DFT results

Within MACE-MPA-0 (machine-learned potential), Zn2HfSnO6 in #146 is found to have a volume of 11.9 Å³ per atom. Within DFT (r2SCAN), NbO2 in I41/amd (at 6 GPa) is found to have a volume of 11.5 Å³ per atom. When NbO2 (I41/a) at ambient pressure is measured, the volume is 11.71 Å³/atom (diffraction).